First-principles data

When monoclinic strontium disulfide (C2/c) is calculated with TASK, the calculated widest DOS gap near the Fermi level E_F is 2.086 eV and the calculated energy gap between occupied and unoccupied states is 2.086 eV. In the lab, SrS2 (C2/c) shows a band gap of 2.47 eV (nanostructure, diffuse reflectance).
We ran RS-DDH on Na substituting for Sc in thortveitite (Sc2Si2O7) (C2/m) (1 in 6) and found that its calculated widest DOS gap near the Fermi level E_F is 5.589 eV, its calculated energy gap between occupied and unoccupied states is 1.283 eV, its cell spin magnetic moment is 2 μ_B and its largest on-site spin moment is 0.311 μ_B.